crystal  symmetry  system  theory  remark  result  lab value
SrCaSi4O10  P1  -  WC  doubtful: it includes the strain energy of another functional's geometry  ΔH_f -2.97 eV per atom  -
NbHfSrLiO6  No. 216  -  HSE06  -  theoretical energy band gap 4.02 eV  -
GaIrCr  No. 156  -  r²SCAN  -  ΔH_f -0.25 eV per atom  -
HfTi2Te6  P-31c  -  r2SCAN+D3(BJ)  -  near-Fermi-level density of states (DOS, window half-width ≈ 0.4 eV) 0.426 states/eV per atom; E_rel (reference: P-31m ordering, 67% unlike pairs) -0.448 meV per atom  -
Ni6FeHf  No. 123  -  LDA (VWN)  -  net spin moment 0.56 μB per atom  -
PdCaGe  No. 14  -  AM05  doubtful: it includes the strain energy of another functional's geometry  ΔH_f -0.79 eV per atom  -
Al2Se3  No. 33  +0.8% uniaxial strain along [100]  evGW0@r2SCAN  -  theoretical direct band gap 2.088 eV  unstrained Al2Se3 (wurtzite, P63mc): band gap 3.1 eV (298 K)
Ba3Ge4  No. 71  at 6 GPa  r²SCAN  -  volume 27.1 Å³/atom  Ba3Ge4 (Cmmm) at ambient pressure: volume 31.12 Å³/atom (diffraction)
Ag2EuSi2  No. 139  +0.8% biaxial strain in the (110) plane  PET-OMat-S (machine-learned potential)  -  volume 19.9 Å³/atom  unstrained Ag2EuSi2 (I4/mmm): volume 19.48 Å³/atom (diffraction)
pyrochlore Bi2Sn2O7  Fd-3m  -  r²SCAN  -  optical transition energy (median) 6.561 eV  -
Ga2Al5P6As  No. 160  at 1 GPa  HSE06  -  volume change -1.106 %  -
K2SiAs2  No. 72  -  r²SCAN  -  ΔH_f -0.59 eV per atom  -
Al4Ir2Mn  No. 166  -  PBEsol  without LO-TO splitting  highest Γ-point phonon frequency 376 1/cm  -
C12H8AgN5O3  No. 5  -  HISS+SOC  doubtful  average electron effective mass 2.74 m_0  -
GaCoU  No. 189  -  PBEsol  -  C13 132.2 GPa; C33 282.8 GPa; C44 82.84 GPa; highest spin magnetic moment among all atomic sites 0.983 μ_B; ν_VRH 0.335; longitudinal sound velocity v_l (polycrystalline) 4.189 km/s  -
MgAg7  No. 69  -  PBEsol  -  ΔH_f -0.09 eV per atom  -
CrSe2  -  ultrathin sheet  LDA  not the ground state  net spin moment 0.64 μB per atom  -
Rh5MgP  No. 123  on the lattice of MgPt5P  optB86b-vdW  -  near-Fermi-level density of states (DOS, window half-width ≈ 0.2 eV) 1.140 states/eV per atom  -
NpSbSe  P4/nmm  -  PET-OMat-S (machine-learned potential)  without LO-TO splitting  highest Γ-point phonon frequency 148 1/cm  -
Co3Sn4  R-3m  -  SevenNet-l3i5 (machine-learned potential)  -  volume 17.6 Å³/atom  -
cyclododecasulfur (S)  -  +3% biaxial strain in the (001) plane, other dimensions held  r2SCAN+D3(BJ)  -  hole eff. mass (directional harmonic avg.) 1.300 m_0; E_strained − E_unstrained 2.825 meV per atom; average in-plane stress (σ_xx + σ_yy)/2 (tensile > 0) 0.637 GPa  -
Tl2MoNaF6  No. 225  -  LDA  -  theoretical energy band gap 0.49 eV  -
Cl  No. 64  +2.25% uniaxial strain along [100]  r2SCAN+D3(BJ)  -  volume 26.4 Å³/atom  unstrained Cl (Cmce): volume 29.12 Å³/atom (160 K, diffraction)
Sm3InO  Pm-3m  -  r²SCAN  -  net spin moment 3.49 μB per atom  -